At the HSE06 level, Cs4Li3TaAs4 (cesium lithium tantalum arsenide) [I-42m] shows a computed band gap of 1.77 eV.
According to r2SCAN, ordered GaSe0.5S0.5 [R3m] has a formation energy of -0.72 eV per atom.
According to r²SCAN+U+rVV10, CrCl2F [Immm] has a net magnetic moment of 0.00 μB per atom.
At the r2SCAN level, a (111)-oriented A15 Nb3Au surface (remark: on (111), O next to Nb, H to Au and Nb) shows a barrier to splitting adsorbed H2O in r2SCAN of 0.45 eV and a transition-state energy for splitting H2O in r2SCAN of -0.64 eV.
At the r2SCAN level, the (110) surface of K3VO3(O2) [Cm] shows a surface energy of 0.34 J/m².
According to G0W0 from r²SCAN, La2Ta2O7Cl2 [C2/m] has a computed band gap by G0W0 of 4.96 eV.
At the r²SCAN+rVV10 level, MgCd4Be3Te8 (magnesium cadmium beryllium telluride) [P-4] shows a net magnetic moment of 0.00 μB per atom.
According to HSE06, Cs2CdTe2 [Ibam] has a computed least direct gap of 2.87 eV and a computed band gap with spin-orbit coupling of 2.60 eV.
According to HSE06, as a correction to r²SCAN+rVV10, a (011)-oriented SrFe2OS2 surface [Pmmn] has an ionisation energy by HSE06 of 5.09 eV and an electron affinity by HSE06 of 2.62 eV.
According to r2SCAN, NaTiSe4 (sodium titanium selenide) [P2_1/c] has a density of 4.31 g/cm³, an energy above competing phases of 1 meV/atom and a cohesive energy of 3.65 eV/atom.
According to r²SCAN+rVV10, Ni3Bi2S2 (nickel bismuth sulfide) [I2_13] has a volume of 17.9 Å³ per atom. Experimentally, Ni3Bi2S2 (C2/m) has a volume of 18.28 Å³/atom (diffraction).
According to r2SCAN, the (11-23) surface of Zr-V-Zn compound ZrVZn4 [P6_3mc] has a surface energy of 1.82 J/m².
At the r2SCAN level, Rb4Hf2B7N7F12 [P1] shows a volume of 14.8 Å³ per atom.
According to r²SCAN+rVV10, the (010) surface of Hf(CN2)2 [Pbcn] has a semilocal electron affinity of 3.66 eV and a semilocal ionisation energy of 6.99 eV.
At the r2SCAN level, LiCu3ZnSi2S7 [Cc] shows a shear modulus of 33 GPa and a Young's modulus of 86 GPa.
According to r²SCAN+rVV10, Cs4TeO5 [I4] has an energy above competing phases of -61 meV/atom.